DFT results

CCr2MoN2 (Amm2, No. 38), at a pressure of 6 GPa by PBEsol => volume 8.5 Å^3/atom
La3N3O4Ti2 (I-4m2, No. 119) by PBEsol => volume 13.0 Å^3/atom
CaCeO6Ru2 (R32, No. 155), at a pressure of 2 GPa by PBEsol => volume 11.3 Å^3/atom
rock-salt manganese sulfide by PBE (remark: not the ground state) => volume 16.7 Å^3/atom; vs lab value: volume 17.82 Å³/atom (diffraction)
CdTe2Zn (R3m, No. 160), biaxial ε∥ = -1%, (0001) plane by PBE => volume 32.4 Å^3/atom
In2O6SnZn (P-6m2, No. 187) by LDA => volume 12.4 Å^3/atom
BiSe4Ta (I4_1/a, No. 88) by PET-MAD-S 1.6 (machine-learned potential) => volume 27.4 Å^3/atom
GeSi9 (Imm2, No. 44) by PET-OMAD-S (machine-learned potential) => volume 20.3 Å^3/atom
MoN2Ti (Cc, No. 9) by PET-OMat-S (machine-learned potential) => volume 10.0 Å^3/atom
B2FeNi (Amm2, No. 38) by PBE => volume 8.0 Å^3/atom
CaCNSb (R3m) by PBEsol => volume 22.6 Å^3/atom
LiNaO6Ta2 (R3, No. 146) by SevenNet-l3i5 (machine-learned potential) => volume 11.7 Å^3/atom